First-principles data

Task: estimate the r2SCAN meta-GGA result for CoRh2Pt [I-4m2] (remark: without LO-TO splitting).
Answer: highest Γ-point phonon frequency 241 cm-1

Task: estimate the HSE06 hybrid DFT result for Fe6SiGe2 [P-62m] (remark: doubtful: the run may have ended in a false, metastable or unconverged electronic or spin state; without LO-TO splitting).
Answer: highest Γ-point phonon frequency 357 cm-1

Q: What does DFT (PBEsol) give for AgAl4 [I4/mmm] (remark: without LO-TO splitting)?
A: The highest Γ-point phonon frequency is 321 cm-1.

Q: What does PET-OMat-S+D3(BJ) (machine-learned potential) give for ZrMo2O8 [C2/m] (+2.25% shear strain between [100] and [010]) (remark: without LO-TO splitting)?
A: The highest Γ-point phonon frequency is 945 cm-1.

Q: What does EAM (force field) give for MoSi2-type AlAu2 (remark: without LO-TO splitting)?
A: The highest Γ-point phonon frequency is 225 cm-1.

As measured, unstrained ZnWO4 (P2/c) has a highest zone-centre phonon of 906 cm⁻¹ (Raman spectroscopy).
Task: estimate the DFT (PBEsol) result for monoclinic zinc tungstate (+2% uniaxial strain along [010]) (remark: without LO-TO splitting).
Answer: highest Γ-point phonon frequency 877 cm-1

Task: estimate the MACE-MPA-0 (machine-learned potential) result for Ag2MnSiS3Se [Cm] (remark: without LO-TO splitting).
Answer: highest Γ-point phonon frequency 455 cm-1

Task: estimate the PET-OMat-S (machine-learned potential) result for Au3Cu2Sn [R32] (remark: without LO-TO splitting).
Answer: highest Γ-point phonon frequency 208 cm-1

Task: estimate the HSE12s result for RbTlCuAuI4 [C2] (remark: without LO-TO splitting).
Answer: highest Γ-point phonon frequency 237 cm-1

Task: estimate the DFT-LDA result for AlSnTe3 [P-31m] (-1% biaxial strain in the (0001) plane) (remark: without LO-TO splitting).
Answer: highest Γ-point phonon frequency 289 cm-1

Task: estimate the HSE06 hybrid DFT result for Al2Ga2PAs3 [Pmm2] (remark: without LO-TO splitting).
Answer: highest Γ-point phonon frequency 426 cm-1

Task: estimate the r2SCAN meta-GGA result for LaPdSi [P-6m2] (remark: without LO-TO splitting).
Answer: highest Γ-point phonon frequency 298 cm-1

Q: What does HSE06 hybrid DFT give for MnAl2S2Se2 [P1] (remark: without LO-TO splitting)?
A: The highest Γ-point phonon frequency is 431 cm-1.

Q: What does DFT (PBEsol) give for Al4Se3S2 [C2/m] (remark: without LO-TO splitting)?
A: The highest Γ-point phonon frequency is 361 cm-1.

Task: estimate the PET-OMAD-S (machine-learned potential) result for MoZnSb [I4mm] (remark: without LO-TO splitting).
Answer: highest Γ-point phonon frequency 204 cm-1

Task: estimate the r²SCAN+D3(BJ) result for CdI2-type vanadium diiodide [P-3m1] (-3% uniaxial strain along [1-100]) (remark: without LO-TO splitting).
Answer: highest Γ-point phonon frequency 213 cm-1

Task: estimate the r2SCAN meta-GGA result for EuMn2Sb2 [P-3m1] (remark: not the ground state; doubtful; without LO-TO splitting).
Answer: highest Γ-point phonon frequency 177 cm-1

Q: What does DFT (PBEsol) give for InAl5PAs5 [Pmm2] (remark: without LO-TO splitting)?
A: The highest Γ-point phonon frequency is 406 cm-1.

Task: estimate the r2SCAN meta-GGA result for CaNiGe [P4/nmm] (remark: without LO-TO splitting).
Answer: highest Γ-point phonon frequency 226 cm-1

Task: estimate the r2SCAN meta-GGA result for Al2WO6 [P-31m] (remark: without LO-TO splitting).
Answer: highest Γ-point phonon frequency 879 cm-1

Task: estimate the r2SCAN meta-GGA result for BaSrScNbO6 [Cm] (+1% biaxial strain in the (001) plane, other dimensions held) (remark: without LO-TO splitting).
Answer: highest Γ-point phonon frequency 791 cm-1

Task: estimate the r2SCAN meta-GGA result for V3Cu2 [I4/mmm] (at 3 GPa) (remark: without LO-TO splitting).
Answer: highest Γ-point phonon frequency 323 cm-1

Task: estimate the r2SCAN meta-GGA result for Ba2TaSnO6 [P4/mmm] (remark: without LO-TO splitting).
Answer: highest Γ-point phonon frequency 635 cm-1

Task: estimate the PET-OMAD-S (machine-learned potential) result for Ta2W3C2N3 [P3m1] (remark: without LO-TO splitting).
Answer: highest Γ-point phonon frequency 709 cm-1

Q: What does PET-MAD-S 1.6 (machine-learned potential) give for Ba2CuO3 [Immm] (+1% uniaxial strain along [001]) (remark: without LO-TO splitting)?
A: The highest Γ-point phonon frequency is 439 cm-1.

Q: What does r2SCAN meta-GGA give for C15 LaRu2 [Fd-3m] (remark: without LO-TO splitting)?
A: The highest Γ-point phonon frequency is 222 cm-1.

Task: estimate the PET-OMat-S+D3(BJ) (machine-learned potential) result for Ba2TcH7 [Cm] (+6.75% shear strain between [001] and [010]) (remark: without LO-TO splitting).
Answer: highest Γ-point phonon frequency 1967 cm-1

Task: estimate the DFT (PBEsol) result for Ca2ZnCd3Ga2Al2 [C2] (remark: without LO-TO splitting).
Answer: highest Γ-point phonon frequency 266 cm-1

Task: estimate the N12 result for CoGeN2 [P63/mmc] (remark: without LO-TO splitting).
Answer: highest Γ-point phonon frequency 716 cm-1

Task: estimate the PET-OMat-S (machine-learned potential) result for ScLaNi4 [F-43m] (remark: without LO-TO splitting).
Answer: highest Γ-point phonon frequency 268 cm-1

Q: What does EAM (force field) give for Zr4PdAg [Cmmm] (remark: doubtful: it relaxed to a cell whose proportions differ from the given one's by over 8%; without LO-TO splitting)?
A: The highest Γ-point phonon frequency is 196 cm-1.

Task: estimate the PET-MAD-S 1.6 (machine-learned potential) result for ZrPtIn5 [P4/mmm] (remark: without LO-TO splitting).
Answer: highest Γ-point phonon frequency 169 cm-1